Computed values

AlPbPt₆ in P4/mmm, no. 123
functional: HSEsol
calculated bandgap: 0.00 eV

Ba6SSe3Te2 in C2/m
functional: WC
hole effective mass (harmonic mean over directions): 0.439 m_0

Sn3O4 in P21/c, +0.75% uniaxial strain along [001]
functional: r²SCAN+rVV10
electron band mass: 0.53 m_0

VBaO₃ in Cmmm, no. 65
functional: r²SCAN+rVV10
DOS near E_F (about ±0.4 eV): 0.387 states/eV per atom

Ca₃N₂ (calcium nitride) in P6₃/mmc, no. 194
functional: DFT-PBEsol
average volume per atom: 18.7 A^3/atom

Mn₂MgC in R3m, no. 160
functional: WC
calculated bandgap: 0.00 eV

AgTaO₃ (silver tantalate) in C2/m, no. 12, pressure: 6 GPa
functional: DFT-r2SCAN
electron band mass: 0.52 m_0

CoRu₅Ta₂ in P4/mmm, no. 123, +3% equibiaxial strain in (100)
functional: DFT-r2SCAN
average volume per atom: 14.5 A^3/atom

β-manganese monoboride
functional: DFT-PBEsol
total magnetic moment per atom: 0.87 μB/atom
experiment: saturation moment per atom 0.9153 μB (polycrystal, 96.2% dense, 5 K, SQUID magnetometry)

Al₂Ga₂BP₅ in R3m, no. 160
functional: PET-OMAD-S (machine-learned potential)
remark: without LO-TO splitting
highest phonon wavenumber at q = 0 (without LO–TO splitting): 710 1/cm

La2RuTiO6 in P4/mmm
functional: DFT-PBEsol
DOS near E_F (about ±0.2 eV): 0.293 states/eV per atom

GaFeCu₂Se₄ in I4̄2m, no. 121
functional: MACE-MPA-0 (machine-learned potential)
average volume per atom: 22.1 A^3/atom

Pt₂Sn₃Se₁₀ in P3̄m1, no. 164, +2% equibiaxial strain in (0001)
functional: r²SCAN+D3(BJ)
DOS near E_F (about ±0.4 eV): 0.128 states/eV per atom
strain energy per atom: 8.548 meV per atom
average in-plane stress (tensile positive): 2.804 GPa

FeC₄N₆ in P4₂/mnm, no. 136
functional: DFT (LDA)
electron band mass: 1.34 m_0

Co9AgSn2 in P-3m1
functional: MACE-MPA-0 (machine-learned potential)
bulk modulus B_0: 173 GPa

famatinite-type Cu₃AsSe₄, +1.5% equibiaxial strain in (110)
functional: v2-sregTM
DOS near E_F (about ±0.2 eV): 0.307 states/eV per atom